Computed values

- MgAu2GeS2Se2 (space group C2, #5): HSE06 calculated bandgap 2.0 eV
- ordered Ga0.5Al0.5N (space group Pmn21, #31): DD-RSH-CAM calculated bandgap 4.9 eV
- MnHfF6 (space group P-1, #2): r2SCAN calculated bandgap 4.0 eV
- TiRhAl4 (space group Cmmm, #65): HSE06 calculated bandgap 0.0 eV
- c-BAs, +1.5% [001] uniaxial strain: GFN1-xTB (tight binding) calculated bandgap 1.2 eV; vs expt.: unstrained BAs (zincblende, F-43m): band gap = 1.83 eV (single crystal, UV-Vis transmission)
- Ag5In (space group P-6m2, #187): optPBE-vdW calculated bandgap 0.0 eV
- NaSr2TlCl6 (space group R3, #146): DD-r2SCANH calculated bandgap 7.1 eV
- kesterite Cu2CdGeSe4 (space group I-4, #82): r2SCANh calculated bandgap 0.9 eV; vs expt.: Cu2CdGeSe4 (I-42m): band gap = 1.29 eV (300 K)
- Li2MgZnAs2 (space group P-4m2, #115): PBEsol calculated bandgap 0.8 eV
- CaCo2O6 (space group P-31m): r2SCAN calculated bandgap 0.0 eV
- B4N3P (space group Pm, #6): r2SCANh calculated bandgap 1.9 eV
- Ba2TcH7 (space group Cm, #8), +6.75% shear, axes [001] and [010]: B1WC calculated bandgap 2.7 eV